Simulation summary

Task: estimate the r2SCAN result for SrZr2CN2(01-13) surface in P-3m1.
Answer: surface energy 1.24 J/m²

Q: What does HSE06 give for Zn7Ge(SH)8Cl8 in P1?
A: The computed least direct gap is 4.43 eV and the computed band gap with spin-orbit coupling is 4.42 eV.

Task: estimate the HSE06 result for AcP (actinium phosphide) in Fm-3m.
Answer: computed least direct gap 0.75 eV and computed band gap with spin-orbit coupling 0.47 eV

Q: What does HSE06 give for LiCa7La16Sn8O48 in P-1?
A: The energy of formation is -2.85 eV per atom.

Task: estimate the r2SCAN result for the (110) surface of Hf2MnIr in Fm-3m (no spin).
Answer: surface energy 2.58 J/m²

Task: estimate the r²SCAN, with the LDA for the positron result for LiAg2CeF6 in Fm-3m.
Answer: positron lifetime in the perfect crystal 168 ps

Q: What does r2SCAN give for Dy2O3 (dysprosium oxide) in P42/nmc?
A: The volume is 14.9 Å³ per atom.
Measurements on Dy2O3 (Ia-3) find a volume of 15.01 Å³/atom (diffraction).

Q: What does HSE06 give for Na2Sn3O7 in P-1?
A: The computed least direct gap is 4.02 eV and the computed band gap with spin-orbit coupling is 3.91 eV.

Task: estimate the r2SCAN result for rhombohedral barium bismuthate in R-3.
Answer: net moment 0.00 μB per atom

Q: What does r²SCAN+rVV10 give for Zn2NCl in Pna21?
A: The density is 4.57 g/cm³, the energy above competing phases is -100 meV/atom and the cohesive energy is 3.05 eV/atom.

Task: estimate the r²SCAN+rVV10 result for LiC4 in R-3m.
Answer: net moment 0.00 μB per atom

Q: What does r²SCAN+rVV10 give for ordered Hg0.5Cd0.5P2 in Pc?
A: The shear modulus is 31 GPa and the Young's modulus is 80 GPa.

Q: What does r2SCAN give for Hf7SnO16 in P1?
A: The volume is 11.6 Å³ per atom.

Q: What does r2SCAN give for ilmenite-type cadmium titanate?
A: The electron self-trapping energy is 0.23 eV and the depth of the self-trapped electron's level is 0.83 eV.

Task: estimate the r2SCAN result for Ni2Sn4Te in P-3m1.
Answer: energy of formation -0.11 eV per atom

Task: estimate the r2SCAN result for Cs4Sc3O6 in P-31m.
Answer: density 3.93 g/cm³, energy above competing phases 178 meV/atom and cohesive energy 4.97 eV/atom

Task: estimate the DD-r²SCANH with spin-orbit coupling result for Hg2CdZnS4 in Pmm2.
Answer: computed band gap 1.38 eV

Q: What does HSE06 give for Ca2Nd2Mn2O9 in P321?
A: The volume is 12.5 Å³ per atom.

Task: estimate the r²SCAN+rVV10 result for Cr2ZrTe4 in P21/m.
Answer: net moment 0.00 μB per atom

Task: estimate the r2SCAN result for ScCo2(100) surface in Fd-3m.
Answer: surface energy 2.12 J/m²

Q: What does r2SCAN give for SrCu2O4 in I41/a?
A: The density is 5.52 g/cm³, the energy above competing phases is -90 meV/atom and the cohesive energy is 4.46 eV/atom.

Q: What does r²SCAN+rVV10 give for MgZrSb2(10-14) surface in R-3m?
A: The work function is 4.54 eV.

Task: estimate the r2SCAN result for K11Pt4(HSO3)4(SO3)4Br2Cl7 in P1 (without spin polarization).
Answer: energy of formation -1.53 eV per atom

Q: What does r²SCAN+U give for CaNiVO5 in C2/c?
A: The net moment is 0.00 μB per atom.

Task: estimate the r²SCAN+D4 result for As3Se4(31-1) surface in C2/m (remark: perhaps lowered by a distortion).
Answer: surface energy 0.12 J/m²

Q: What does r2SCAN give for NbPd2 in Immm?
A: The bulk modulus is 211 GPa.

Q: What does r2SCAN give for Cu3Cd2Zn2Al3Te8Se2 in C2?
A: The volume is 27.9 Å³ per atom.

Task: estimate the r²SCAN+rVV10 result for Cs8(SH)4(SeH)3F in Pm.
Answer: shear modulus 9 GPa and Young's modulus 22 GPa

Q: What does PBEsol give for BaB3P5 in P-421m?
A: The net moment is 0.00 μB per atom.

Q: What does r²SCAN+U give for CaAgMo2O8 in P21?
A: The bulk modulus is 67 GPa.

Q: What does r2SCAN give for Zr4N5 in I4?
A: The energy of formation is -1.76 eV per atom.

Q: What does r2SCAN give for LaAgO3 in Pnma?
A: The density is 6.87 g/cm³, the energy above competing phases is 58 meV/atom and the cohesive energy is 5.00 eV/atom.